crystal & symmetry & system & experiment & method & remark & result \\
\hline
bcc Fe & - & - & volume = 11.84 Å³/atom (diffraction) & DFT-LDA & - & atomic volume 10.5 A^3/atom \\
Lu2TaNbO8 & P2 & -2.25% uniaxial strain along [100] & - & DFT (PBE) & - & distance from Lu to its farthest first-shell neighbor 3.042 Å; mean strain normal to the load axis 2.993 % \\
anosovite-type Ta₃N₅ & - & - & formation enthalpy = -849.8 kJ/mol (powder, high-temperature oxide melt drop solution calorimetry) & revPBE & doubtful: it includes the strain energy of another functional's geometry & ΔHf -0.87 eV per atom \\
DyHf₂Zr & Pmm2, #25 & - & - & PET-OMat-S (machine-learned potential) & - & atomic volume 24.4 A^3/atom \\
B2 RuAl & Pm-3m & -1.2% biaxial strain in the (001) plane & unstrained RuAl (Pm-3m): volume = 13.39 Å³/atom (diffraction) & DFT (PBE) & - & atomic volume 13.4 A^3/atom \\
Ga₂Si₂O₇ & C2/c, #15 & - & - & DFT (PBEsol) & - & atomic volume 11.1 A^3/atom \\
Zn₅S₃Te₂ & R3m, #160 & - & - & PET-OMat-S (machine-learned potential) & - & lowest ω_opt(Γ) (< 0 if imaginary) 31.04 cm^-1 \\
TiSiO₄ & P2, #3 & -0.8% uniaxial deformation along [010] & - & DFT (PBEsol) & - & atomic volume 15.8 A^3/atom \\